Calculated properties

At the r2SCAN+D3(BJ) level, LuSe5 (Cmcm) (at 3 GPa) shows an a-axis lattice constant of 3.836 angstrom, a unit-cell edge length b of 14.06 angstrom, a unit-cell parameter c of 10.87 angstrom, a D_calc of 6.457 g/cm3, a ⟨dNN⟩ of 2.593 angstrom and a smallest first-neighbour distance of selenium of 2.421 angstrom.
In experiments on unstrained Cr2FeS4 (Fd-3m), the ordered moment is 4.2 μB (powder, for Fe, neutron diffraction). At the DFT (PBEsol) level, Cr₂FeS₄ (Fd-3m) (uniaxial [001] strain of +1%, laterally clamped) shows a density of electronic states g(E) within roughly 0.4 eV on either side of the Fermi level of 0.515 states/eV per atom, a near-EF spin polarization of 79.89 %, a largest local spin magnetic moment μ_spin of 2.844 μB, a strain energy Es of 0.613 meV atom⁻¹ and a tension-positive uniaxial stress of 1.363 GPa.
In experiments on GaAs0.5Sb0.5 (alloy, F-43m), the band gap is 0.81 eV. At the ωB97X level, Ga2AsSb (Fdd2) (I-42d order) shows a theoretical Eg of 5.04 eV.
According to vdW-DF-cx, MgO₅V₂ (Cmcm) (uniaxial strain ε = -1.2% along [001]) has a largest local spin magnetic moment μ_spin of 0.989 μB.
At the DFT (PBEsol) level, Cu₆MnNi₅ (Immm) shows a lowest q = 0 optical phonon frequency ν_opt (minus sign if imaginary) of 124.3 cm^-1.
According to r2SCAN meta-GGA, CaO₃Sb (R-3) (shear strain of +1.5% between the [11-20] and [0001] directions) has a theoretical Eg of 1.90 eV.
At the SevenNet-0 (machine-learned potential) level, InGa3Al4N8 (P3m1) shows a volume of 11.7 Å³/atom.
According to DFT-LDA, C₁₈H₁₀Cl₂O₂S₂ (P-1) (uniaxial strain ε = -2.4% along [100]) (remark: doubtful) has a harmonic average of the effective mass of holes over crystal directions of 7.989 m0.
At the vdW-DF2 level, C₂H₄N₂S₂ (P2₁/c) (3 GPa) (remark: doubtful) shows an average electron effective mass of 1.79 m0.
According to DFT (PBEsol), YbMn2Sn2 (I4/mmm) (remark: not the ground state) has an enthalpy of formation of -0.12 eV atom⁻¹.
At the MS1 level, Al₅CoNi₄ (P3m1) (8 GPa) shows a density of electronic states g(E) within roughly 0.2 eV on either side of the Fermi level of 0.525 states/eV per atom, a near-EF spin polarization of -18.53 % and a largest local spin magnetic moment μ_spin of 1.460 μB.
According to DFT (PBEsol), LaNiRhSbSn (P4/nmm) (under biaxial strain of -1% in the (100) plane) has a density of electronic states g(E) within roughly 0.2 eV on either side of the Fermi level of 0.622 states/eV per atom, a strain energy Es of 2.697 meV atom⁻¹ and a mean in-plane normal stress in the tension-positive convention of -2.151 GPa.
According to r2SCAN meta-GGA, Cd3BeS2Te2 (Pm) (+0.75% biaxial strain in the (001) plane) has an average electron effective mass of 0.16 m0.
According to TASK, B1 OSr (under biaxial strain of +2% in the (110) plane) has a harmonic average of the effective mass of holes over crystal directions of 1.282 m0.
At the OFR2 level, Se₂Ti (P6₃mc) (remark: doubtful: the average over energy may be far from the value at the Fermi level itself, and can even change the other way) shows a density of electronic states g(E) within roughly 0.2 eV on either side of the Fermi level of 0.291 states/eV per atom.
According to MACE-MPA-0 (machine-learned potential), Sc2GeO2 (I4/mmm) has a volume of 16.0 Å³/atom.
Experiment gives unstrained O4VY (I41/amd) a band gap of 3.5 eV. According to GLLB-SC, scheelite-type O₄VY (under biaxial strain of -1.2% in the (100) plane) has a theoretical smallest direct gap of 4.638 eV.
At the MS-B86bl level, NiTa₃ (Pm-3n) (constrained to the Ta₃Pd lattice) shows a density of electronic states g(E) within roughly 0.2 eV on either side of the Fermi level of 1.001 states/eV per atom and a largest local spin magnetic moment μ_spin of 0.000 μB.
At the r2SCAN meta-GGA level, Cs₃MnO₄ (I-42m) (constrained to the Cs₃ReO₄ lattice) shows a largest local spin magnetic moment μ_spin of 1.700 μB.
According to r2SCAN+rVV10, Al₃Ni₃RuTi (Amm2) (remark: doubtful: it includes the strain energy of another functional's geometry) has an enthalpy of formation of -0.68 eV atom⁻¹.
At the PET-OMat-S (machine-learned potential) level, Co₂LiZr₂ (Immm) shows a volume of 15.7 Å³/atom.
At the HSE06 hybrid DFT level, Mo₄RuTi₅ (P4/mmm) shows an enthalpy of formation of -0.15 eV atom⁻¹.
According to HSEsol, CN₃Nb₂Ta₂ (Cm) (uniaxial strain ε = -3% along [100]) has a theoretical Eg of 0.00 eV.
According to DFT (PBEsol), Al₅CuTi₄ (P4/mmm) (remark: without LO-TO splitting) has an ω_max(Γ) of 312 cm^-1.